Computed values

compound, symmetry, system, functional, remark, result, experimental value
AlAgS2, P3m1, "Cr_Ag, on 1 of 9 sublattice sites", HSE06, -, calculated maximum gap around the Fermi energy 1.840 eV; calculated HOMO-LUMO gap 1.840 eV; total spin moment ms of the cell 5 Bohr magnetons; largest single-site spin moment (m_max) 4.154 Bohr magnetons, "undoped AlAgS2 (chalcopyrite, I-42d): band gap = 3.13 eV"
Zr3SiO8, I-42m, "neutral v_Zr (8-fold site), simulation box of 24 atoms", r2SCAN, -, total spin moment ms of the cell 4 Bohr magnetons; largest single-site spin moment (m_max) 0.479 Bohr magnetons, -
RhKTe2, P-3m1, "Ru_Rh, on 1 of 9 sublattice sites", optB88-vdW, -, total spin moment ms of the cell 0.996 Bohr magnetons; largest single-site spin moment (m_max) 0.411 Bohr magnetons, -
LaYNi4Sn2, P-6m2, "(11-20) surface, 10.9 Å film", HSE06, -, calculated Eg 0.00 eV, -
Ge4Se3Te, Pm, "neutral v_Se (site 1 of 3), 32-atom cell, μi = μi(pure element)", GAM, doubtful: it includes the strain energy of another functional's geometry, formation enthalpy 1.44 eV, -
Al2CuPtRu2, Cmmm, -, PBEsol, -, cell volume per atom 13.2 A^3/atom, -
CuPtZr4, P4/mmm, "(110) surface, 7.0 Å thick film", PBEsol, -, WF 3.80 eV, -
Cr3Co, Cmcm, -, optB88-vdW, doubtful, magnetic moment per atom 0.69 μ_B/atom, -
Cs2AgPbBrCl5, I4, -, r2SCAN, -, longitudinal sound speed in the polycrystalline material 3.206 km s⁻¹; vt (polycrystal) 1.621 km s⁻¹; Debye temperature from elastic wave velocities 171.0 K, -
Zn2SeTe, I-42d, "(110) surface, 6.2 Å thick film", PBEsol, -, surface formation energy 0.39 J/m2, -
HfMg2O4, C2/m, "(100) surface, 15.8 Å thick film", HSE06, -, electron affinity χ 1.76 eV, -
Cd3Se2Te, Imm2, "(010) surface, 6.6 Å thick film", r2SCAN, -, surface formation energy 0.38 J/m2, -
MnCrWNb, F-43m, -, r2SCAN, -, density of states within about 0.4 eV of the Fermi energy 0.433 states/eV per atom, -
Al3GaIn2Sb6, Pm, "neutral O_i, 24-atom cell, μi = μi(pure element)", r²SCAN+rVV10, doubtful: it includes the strain energy of another functional's geometry, formation enthalpy -2.23 eV, -
CoNb, P6_3/mmc, "(10-10) surface, 8.6 Å thick film", PBEsol, -, average distance from each atom to its closest neighbor 2.410 Å; distance between the top and bottom atomic planes of the slab 7.146 Å; minimum interatomic distance 2.152 Å, -
RhCu4Al5, -, "(110) film, about 9 Å thick ({310} on the underlying cubic axes), with Ag for the outermost Cu", AM05, -, calculated Eg 0.00 eV, -
Al2GaIn3As6, Cm, "neutral v_As (next to 2 Ga and 2 In), simulation box of 36 atoms", r2SCAN, -, mean radial shift ⟨Δr⟩ of the defect's first neighbours (negative if inward) -0.166 Å; greatest distance moved by any host atom 0.784 Å, -
Mg2HgZnS4, I-42m, -, HSE06, -, heat of formation -1.09 eV/atom, -
WMgO4, C2/c, "sheet, 2 ML", HSE06+D3, -, calculated Eg 5.64 eV, "WMgO4 (P2/c): optical gap = 4.17 eV (at an unstated temperature, by ultraviolet–visible spectroscopy, on a sample made by solid-state reaction)"
CsCNSe, Pnma, "(100) surface, 12.1 Å thick film", SCAN+rVV10, doubtful: it includes the strain energy of another functional's geometry, surface formation energy 0.20 J/m2, -
Sn4Co, P4/nbm, "(100) surface, 12.4 Å thick film", PBEsol, -, surface formation energy 0.99 J/m2, -
Sc4InGaN2, P-6m2, "neutral Ga-on-N antisite, 32-atom cell, from the pure elements", r2SCAN, -, formation enthalpy 6.84 eV, -
Al8W3, -, "(100) film, thickness ≈ 13 Å, indexed as {320} in the underlying tetragonal cell, Cu substituted for the outermost Al", PBEsol, -, density of states within about 0.2 eV of the Fermi energy 0.284 states/eV per atom, -
CaGa4O7, C2/c, "Hg substituting for Ga (site 2 of 2), 1 in 8", SOGGA11, doubtful: it includes the strain energy of another functional's geometry, substitution energy 5.86 eV, -